Ba2ZrTiTe6 (space group P-3m1) by DFT-PBEsol => electronic DOS in a window of about ±0.2 eV centered on the Fermi energy 0.456 states/eV per atom
cesium silver antimony chloride double perovskite, -1% biaxial strain in the (110) plane by PET-OMAD-S+D3(BJ) (machine-learned potential) => cell volume per atom 28 Å³ per atom [experimental value: unstrained Cs2AgSbCl6 (Fm-3m): volume = 30.32 Å³/atom (213 K, diffraction)]